PET-MAD-S 1.6 (machine-learned potential) predicts that Mg2Cd3SeS4 (Cm) has a volume of 24.9 Å³/atom. DFT-HSE06 gives ScRh2Pt (P4/mmm) a lowest optical phonon at the zone centre (negative if imaginary) of 151.5 cm⁻¹. rVV10 predicts that Mo₃S₄SeTe (Cm) (remark: doubtful) has a mean electron mass of 0.67 m_e. DFT-HSE06 predicts that SrBa₂As₂ (P3̄m1) (biaxial ε∥ = -1.5%, (0001) plane) has a lattice constant a of 5.371 Å, a lattice constant c of 7.246 Å, a density of 4.697 g/cm³, a mean distance to the nearest neighbour of 3.242 Å, a shortest distance from As to its first shell of neighbours of 3.191 Å and a longest distance from As to its first shell of neighbours of 3.746 Å. DFT-r2SCAN predicts that AlB2-type scandium diboride has a bulk modulus of 196 GPa. In the lab, it shows a bulk modulus of 196 GPa (powder, high-pressure X-ray diffraction). vdW-DF-C09 predicts that NaO3 (P21) (+0.5% uniaxial strain along [001]) has a volume of 13.1 Å³/atom. Experimentally, unstrained NaO3 (Imm2) has a volume of 13.33 Å³/atom (diffraction). DD-RSH-CAM+SOC gives BaSnF6 (R-3m) a computed smallest direct gap of 11.86 eV. DFT-HSE06 predicts that LaTaO4 (C2/c) has a computed band gap of 5.69 eV. DFT-r2SCAN predicts that NiPt₂Co (P2/m) (biaxial ε∥ = -1.2%, (001) plane) has a lattice constant a of 4.476 Å, a lattice constant b of 2.676 Å, a lattice constant c of 4.698 Å, a density of 15.92 g/cm³, a mean distance to the nearest neighbour of 2.607 Å and a shortest distance from Pt to its first shell of neighbours of 2.607 Å. r2SCANh predicts that CaTa₂O₆ (calcium metatantalate) (P4/mmm) has a volume of 13.3 Å³/atom. In the lab, CaTa2O6 (Pnma) shows a volume of 12.41 Å³/atom (diffraction). PET-MAD-S 1.6 (machine-learned potential) predicts that ordered Hf₀.₂Zr₀.₈ (Immm) (biaxial ε∥ = -1%, (010) plane) has an energy relative to the unstrained cell of 2.348 meV/atom and a mean in-plane stress, positive in tension of -1.719 GPa. WC predicts that TaZrY₂As₂ (Immm) has a density of states within about 0.4 eV of the Fermi level of 0.770 states/eV per atom. TPSS gives Sn₂Au₂Sr (I4/mmm) a density of states within about 0.2 eV of the Fermi level of 0.433 states/eV per atom. DFT-HSE06 predicts that AgPt₂Ir (Pmmm) has a bulk modulus of 229 GPa. MACE-MPA-0 (machine-learned potential) predicts that ordered In₀.₂Al₀.₈P₀.₂Sb₀.₈ (R3m) (constrained to the GaAl₄PSb₄ lattice) has a lowest optical phonon at the zone centre (negative if imaginary) of 29.30 cm⁻¹. MACE-MPA-0 (machine-learned potential) predicts that Sr₂SbBr (P4/mmm) has a volume of 36.3 Å³/atom.